Simulation summary

At the DD-r²SCANH with spin-orbit coupling level, rhombohedral ScInO3 (space group R-3) shows a theoretical band-gap energy of 5.8 eV.

According to r²SCAN, trigonal CsHg2AlTe4 (space group P3121) has a theoretical band-gap energy of 1.5 eV.

At the DD-RSH-CAM level, rhombohedral Be7SiN6 (space group R-3m) shows a theoretical band-gap energy of 6.4 eV.

At the HSE level, tetragonal Hf2Co2SnTe (space group P-4m2) shows a theoretical band-gap energy of 1.3 eV.

At the HSE level, LiBe2BO4 (space group I-4) shows a theoretical band-gap energy of 8.5 eV.

According to HSE, orthorhombic SrZnO2 (space group Pnma) has a theoretical band-gap energy of 3.9 eV. Experimentally, SrZnO2 (Pnma) has a band gap of 3.95 eV (nanostructure, optical absorption edge).

At the r²SCAN+U level, NiCo2(AsO4)2 (space group C2/m) shows a theoretical band-gap energy of 2.6 eV.

At the HSE level, rhombohedral Li3Ti3VPt4In4 (space group R3m) shows a theoretical band-gap energy of 0.7 eV.

At the HSE level, Zn2GaO2N (space group P63mc) shows a theoretical band-gap energy of 2.5 eV.

According to r²SCAN+rVV10, orthorhombic Li2CN2 (space group Pnnm) has a theoretical band-gap energy of 4.8 eV.

According to PBE0, cubic BaSr7Ac8Ga8Ti8O48 (space group F-43m) has a theoretical band-gap energy of 5.6 eV.

According to r²SCAN+rVV10, BeIrSbSe2 (space group Pca21) has a theoretical band-gap energy of 1.6 eV.

According to HSE, monoclinic GaMo2ReO8 (space group Cm) has a theoretical band-gap energy of 2.2 eV.

At the G0W0 with spin-orbit coupling level, orthorhombic LiBiS2 (space group Pnma) shows a theoretical band-gap energy of 2.2 eV.

According to HSE, tetragonal AuAlTe2 (space group I-42d) has a theoretical band-gap energy of 1.1 eV.

At the HSE level, Mg3TiSn2N6 (space group Pmc21) shows a theoretical band-gap energy of 2.9 eV.